Calculated properties

PET-OMat-S+D3(BJ) (machine-learned potential) run on InGa5Se6 (space group Cm), sheet, 1 layer finished: cleaving energy = 0.30 J/m2
PBE run on Nb, slab cut parallel to the (110) plane, around 12 Å in thickness finished: DOS within ~0.2 eV of EF = 1.432 states/eV per atom
r²SCAN run on (112̄0)-oriented ordered Sc₀.₅In₀.₅N surface (space group P3m1), film 7.1 angstroms in thickness finished: average nearest-neighbor distance = 2.060 Å, slab thickness between the outermost nuclei = 5.420 Å, shortest interatomic distance = 2.010 Å
AM05 run on NaLiTa2O6 (space group R3) finished: V/N = 11.4 Å³ per atom
PBE run on CrB-type ScSi (space group Cmcm) finished: DOS within ~0.2 eV of EF = 0.519 states/eV per atom, average Fermi velocity = 4.301 10⁵ m/s
r²SCAN run on lautite (CuAsS) (space group Pnma), (010) surface, 3.8 Å film finished: electron work function = 5.15 eV
PBEsol run on orthorhombic TiNiSi (space group Pnma), (100) surface, 12.2 Å film finished: specific surface energy = 2.95 J/m2
LDA run on TiO2(B) (space group C2/m), (100) surface, 11.7 Å film finished: EA = 5.06 eV; vs expt.: TiO2 (rutile, P42/mnm): electron affinity 4 eV (single crystal, derived from Au barrier height, assuming effective mass 9 m0, Au Schottky barrier)
MACE-MPA-0+D3(BJ) (machine-learned potential) run on Te3SeO12 (space group P-1) finished: isotropic aggregate VS = 3.860 km s⁻¹, Debye temperature derived from elastic moduli = 560.9 K
r²SCAN run on GeHfO4 (space group P63mc), (10-10) surface, 5.2 Å film finished: calculated E_gap = 1.58 eV
PET-OMat-S (machine-learned potential) run on Cs3K9In2As6 (space group Pm) finished: V/N = 36.6 Å³ per atom
PBEsol+D3(BJ) run on NaO₄I (space group C2/c), F on the O site (FO), 1/16 substitution (remark: doubtful: it includes the strain energy of another functional's geometry) finished: substitution energy = -1.58 eV
PBEsol run on AlBNAs (space group P1) finished: DOS within ~0.4 eV of EF = 0.183 states/eV per atom
LDA run on (101̄0)-oriented Co₂NiSi₆ surface (space group P3̄m1), film 9.7 angstroms in thickness finished: DOS within ~0.2 eV of EF = 0.423 states/eV per atom
HSE06@PBE run on (001)-oriented rutile-type SiO₂ surface, film 5.4 angstroms in thickness finished: IP = 9.35 eV; vs expt.: SiO2 (amorphous): ionisation energy 9.4 eV
PBE run on InGa2N3 (space group P3m1) finished: a = 3.335 Å, lattice parameter c = 16.41 Å
PBE run on SnGeSi (space group Pm), neutral vacant Sn site (VSn) (next to 2 Ge, 1 Si and 1 Sn), 24-atom supercell finished: average outward movement of the atoms coordinating the defect site = -0.490 Å, max. displacement of host atoms = 0.683 Å
PET-MAD-S 1.6 (machine-learned potential) run on SnGe (space group P63mc) finished: bulk modulus K = 51 GPa
rSCAN run on Al (space group Fm-3m), (111) surface, 11.5 Å film finished: electron work function = 4.21 eV; vs expt.: work function 4.3 eV (single crystal, (111) face)
LDA run on (0001)-oriented alpha-quartz GeO₂ surface (space group P3₁21), film 7.5 angstroms in thickness finished: average nearest-neighbor distance = 1.744 Å, slab thickness between the outermost nuclei = 5.491 Å, shortest interatomic distance = 1.714 Å
PBE run on zincblende AlAs (space group F4̄3m) finished: V/N = 24.0 Å³ per atom; vs expt.: volume 22.67 Å³/atom (diffraction)
PBEsol run on WMoS₂Se₂ (space group Cm), atomically thin sheet, 2-layer slab finished: harmonic mean of the directional hole effective masses = 1.062 m₀
PBE run on (112̄0)-oriented Ga₂AlAs₃ surface (space group P3m1), film 6.1 angstroms in thickness finished: average nearest-neighbor distance = 2.478 Å, slab thickness between the outermost nuclei = 4.562 Å, shortest interatomic distance = 2.456 Å
PBEsol run on D0a TaNi₃ finished: DOS within ~0.2 eV of EF = 0.609 states/eV per atom
PBE run on (100)-oriented Rh2O3(II)-type Al₂O₃ surface, film 10.6 angstroms in thickness finished: IP = 6.10 eV
HSE06@PBE run on (010)-oriented ordered Ga₀.₇₅Al₀.₂₅As surface (space group Cm), film 10.2 angstroms in thickness finished: EA = 3.97 eV
LDA run on TaRe (space group Cmmm) finished: ΔHf = -0.19 eV/atom
HSEsol run on ordered Zr₀.₂₅Ti₀.₇₅O₂ (space group Pm), neutral vacant Ti site (VTi) (site 2 of 3), 24-atom supercell finished: calculated largest energy gap near the Fermi level = 2.483 eV, calculated E_gap (HOMO-LUMO) = 1.501 eV, total magnetic moment per cell = 2 μ_B
PBE run on (010)-oriented Ga₃AsSb₂ surface (space group Imm2), film 12.9 angstroms in thickness finished: IP = 4.58 eV
HSE06 run on O3-NaCrO2 (space group R-3m), S substituting for O, 1 in 14 (remark: not the ground state) finished: calculated largest energy gap near the Fermi level = 4.275 eV, calculated E_gap (HOMO-LUMO) = 4.275 eV, total magnetic moment per cell = 21 μ_B, largest local spin magnetic moment μ_spin = 2.900 μ_B
MACE-MPA-0 (machine-learned potential) run on ordered Ta₀.₅Nb₀.₅C (space group P4/mmm) finished: bulk modulus K = 362 GPa
PBE run on Pd2InSb (space group Pmma), (100) surface, 7.9 Å film finished: average nearest-neighbor distance = 2.710 Å, slab thickness between the outermost nuclei = 5.478 Å, shortest interatomic distance = 2.639 Å